Computed values

r2SCAN predicts that B in an interstitial position (B_i) in low-temperature Ru2Ge3 has a ΔV on adding one B atom of 5.0 Å³ and a B-induced change in net cell magnetic moment (one atom added) of 0.00 μB.
a hydrogen-like model (on r2SCAN+rVV10's band mass) predicts that the Cu self-interstitial (Cu_i) in triclinic AgCu3In4Te8 in P1 (remark: a hydrogen-like estimate) has an E_C − E_D of 0.01 eV and a depth of the deepest CTL from the closest band edge of 0.01 eV.
r2SCAN+rVV10 predicts that orthorhombic KCuZrTe3 in Cmcm has a computed VBM–CBM gap of 0.00 eV.
r2SCAN gives tetragonal Fe4Ni5(109) surface in I4/mmm a work function φ of 4.91 eV.
HSEsol predicts that rhombohedral Y7CdIn8Te16 in R-3m has a computed VBM–CBM gap of 0.00 eV.
r2SCAN gives monoclinic MgSnAsP(021) surface in Cc a surface formation energy of 0.73 J m⁻².
LDA gives orthorhombic Ag3Sn in Pmmn a cell volume per atom of 17.5 Å³/atom. When it is measured, the volume is 18.49 Å³/atom (diffraction).
r2SCAN+rVV10 gives monoclinic K8SrPb3Cl16 in C2/m a crystallographic density D_x of 3.09 g/cm^3, an energy relative to competing phases of 15 meV atom⁻¹ and an E_coh per atom of 3.51 eV atom⁻¹.
r2SCAN+U predicts that monoclinic Bi2MnScO6 in C2/c has a modulus of rigidity (G) of 61 GPa and a tensile modulus of 151 GPa.
r2SCAN+rVV10 gives L12 LaSn3 in Pm-3m a ΔE_f of -0.61 eV atom⁻¹. In experiments on it, the formation enthalpy is -60.25 kcal/mol (AuCu3 type, 298 K, DTA).
r2SCAN predicts that cubic Ti2VPd in Fm-3m has a ΔE_f of -0.26 eV atom⁻¹.
RPBE predicts that orthorhombic Mn3Pd5(221) surface in Cmmm has a ΔE_ads of undissociated O2 at the RPBE level of -0.85 eV.